Calculated properties

| Crystal | Space group | System | Theory | Remark | Result | measured |
|---|---|---|---|---|---|---|
| triclinic Hf1 Se2 Ta2 Te6 Ti1 | No. 1 | - | rVV10 | - | formation energy -0.57 eV per atom | - |
| rhombohedral Ca4 Pd1 Se6 | No. 167 | - | mBJ | - | electron effective mass 0.19 electron masses | - |
| tetragonal Hf1 Mo4 N4 | No. 87 | - | OFR2 | - | density of states within about 0.2 eV of the Fermi level 0.455 states/eV per atom | - |
| Mg2CdY3Cu3 | Amm2 | -2.25% biaxial strain in the (001) plane | HISS | - | theoretical band gap 0.00 eV | - |
| trigonal Re2 Se5 Te3 V2 | No. 156 | - | r²SCAN+D3(BJ) | doubtful | largest spin moment on one atom 1.258 μB | - |
| tetragonal Bi2 Se2 Sn1 Te2 | No. 119 | - | r²SCAN | - | volume 31.8 Å³ per atom | - |
| Fe3Co2PdNi6 | Pm | - | PBEsol | - | density 9.377 g/cm³; mean distance to the nearest neighbour 2.439 Å; lattice constant a 5.018 Å; lattice constant b 3.481 Å; lattice constant c 7.937 Å; β of the conventional cell 108.1 ° | - |
| triclinic C<sub>18</sub>H<sub>10</sub>Cl<sub>2</sub>O<sub>2</sub>S<sub>2</sub> | No. 2 | at 4 GPa | rVV10 | doubtful: the cell isn't fully relaxed | theoretical band gap 1.09 eV | C18H10Cl2O2S2 (P-1) at ambient pressure: optical gap 2.08 eV (295 K, optical spectroscopy) |
| orthorhombic elemental nitrogen | No. 71 | - | HSE06+D3(BJ) | - | theoretical band gap 9.30 eV | N2 (Pa-3): optical gap 8.5 eV (film, 6 K, VUV absorption) |
| rhombohedral O8 Pb1 Se2 Tl2 | No. 166 | - | SevenNet-0 (machine-learned potential) | - | elastic constant C44 3.66 GPa; Poisson's ratio (Hill average) 0.339; longitudinal speed of sound in a polycrystal 1.631 km/s; transverse speed of sound in a polycrystal 0.806 km/s; elastic Debye temperature 102.4 K | - |
| monoclinic Hf1 Pd2 Si4 Zr1 | No. 6 | - | PET-OMAD-S (machine-learned potential) | - | volume 15.8 Å³ per atom | - |
| orthorhombic Co1 Ni2 Ru1 | No. 44 | uniaxial [001] strain of +1.5% | PBEsol | - | lattice constant a 2.503 Å; lattice constant b 8.149 Å; lattice constant c 4.446 Å; density 10.16 g/cm³; mean distance to the nearest neighbour 2.496 Å; shortest distance from Co to its first shell of neighbours 2.493 Å | - |
| cubic Co1 Ge1 Mn1 Rh1 | No. 216 | - | r²SCAN | - | formation energy -0.43 eV per atom | - |
| monoclinic C<sub>2</sub>H<sub>8</sub>N<sub>4</sub>O<sub>3</sub> | No. 14 | at 2 GPa | vdW-DF-C09 | doubtful | hole mass (harmonic mean over directions) 3.140 m_e | - |
| Fe6In2SnPb3 | Imm2 | at 3 GPa | r²SCAN | not the ground state | longest distance from In to its first shell of neighbours 2.671 Å; change in volume -3.757 % | - |
| Mg3WPd12 | P4/mmm | at 6 GPa | PBEsol | - | theoretical band gap 0.00 eV | - |
| orthorhombic Al3 As1 In1 Sb3 | No. 25 | same cell size and shape as InAl<sub>3</sub>PSb<sub>3</sub> | HSE06 | - | theoretical band gap 1.25 eV | - |
| tetragonal Fe1 Li2 Ni9 | No. 123 | same cell size and shape as FeNi<sub>9</sub>Cu<sub>2</sub> | r²SCAN | - | density of states within about 0.4 eV of the Fermi level 0.738 states/eV per atom; spin polarisation near the Fermi level -62.68 %; largest spin moment on one atom 3.118 μB | - |
| tetragonal Ru8 Si1 | No. 139 | uniaxial [110] strain of +2.4% | HSE06 | - | theoretical band gap 0.00 eV | - |
| tetragonal F6 La1 Na1 Rb2 | No. 87 | - | PBEsol | - | volume 18.5 Å³ per atom | - |
| cubic krypton | No. 225 | at 8 GPa | LDA | - | hole mass (harmonic mean over directions) 0.819 m_e | - |
| tetragonal Fe1 Ir4 La2 Sn3 | No. 115 | - | HSE06 | - | density of states within about 0.2 eV of the Fermi level 0.508 states/eV per atom; spin polarisation near the Fermi level -21.47 %; largest spin moment on one atom 3.456 μB | - |
| monoclinic Al1 Br4 Ga3 S4 | No. 8 | - | PET-OMAD-S+D3(BJ) (machine-learned potential) | without LO-TO splitting | highest zone-center phonon 451 cm⁻¹ | - |
| trigonal In1 V1 W1 | No. 156 | same cell size and shape as VWAl | PBEsol | - | density of states within about 0.2 eV of the Fermi level 0.286 states/eV per atom; mean Fermi velocity 4.967 10⁵ m/s | - |